* CuBiO2 (P21/m): r²SCAN+rVV10 atomic volume 15.8 Å^3/atom
* Re3P7 (Im-3m): r2SCAN atomic volume 14.6 Å^3/atom
* Ta2RbAsS2 (P63/mmc), no spin: r²SCAN+rVV10 atomic volume 19.5 Å^3/atom
* Zr2Hf (C2/m): r2SCAN atomic volume 22.7 Å^3/atom
* SmCu2Si2 (I4/mmm): r2SCAN atomic volume 16.0 Å^3/atom
* Bi3Pb5Te10 (P-3m1): r2SCAN atomic volume 35.6 Å^3/atom
* Au2Rh3Hf4Na (P4/mmm): r2SCAN atomic volume 18.6 Å^3/atom
* Na3GaF6 (R3): r2SCAN atomic volume 12.5 Å^3/atom
* PtIrZr (Pnma): r2SCAN atomic volume 16.7 Å^3/atom
* Sn3Ti4C2 (P-6m2): r2SCAN atomic volume 16.1 Å^3/atom
* scheelite-type hafnium(IV) silicate (I41/a): LDA atomic volume 9.4 Å^3/atom; vs experiment: HfSiO4 (I41/amd): volume = 10.73 Å³/atom (diffraction)
* Ni2Y2I (P-3m1): r²SCAN+rVV10 atomic volume 24.7 Å^3/atom
* Mg2Li3SbTe2 (P3m1): r2SCAN atomic volume 26.5 Å^3/atom
* Ba3In2O5Se (P4/mmm): r2SCAN atomic volume 19.0 Å^3/atom
* AgSrAs (P63/mmc): r²SCAN+rVV10 atomic volume 24.4 Å^3/atom; vs experiment: volume = 24.55 Å³/atom (diffraction)
* Os2EuP2 (I4/mmm): r2SCAN atomic volume 17.6 Å^3/atom
* CsNaS2 (P63/mmc): r²SCAN+rVV10 atomic volume 30.8 Å^3/atom
* Ru2ThSiP (P4/mmm): r2SCAN atomic volume 16.9 Å^3/atom
* VTaO5 (P21/c): r²SCAN+rVV10 atomic volume 15.8 Å^3/atom; vs experiment: VTaO5 (Pnma): volume = 16.19 Å³/atom (diffraction)
* TlMo2Ta7 (P4/nmm): r²SCAN+rVV10 atomic volume 18.2 Å^3/atom
* Th2CrN3 (Immm): r2SCAN atomic volume 14.6 Å^3/atom
* NaTl2YF6 (Fm-3m): r2SCAN atomic volume 17.1 Å^3/atom
* GdHCl (R-3m): r²SCAN+rVV10 atomic volume 19.0 Å^3/atom
* BiRhLi (F-43m): r²SCAN+rVV10 atomic volume 19.8 Å^3/atom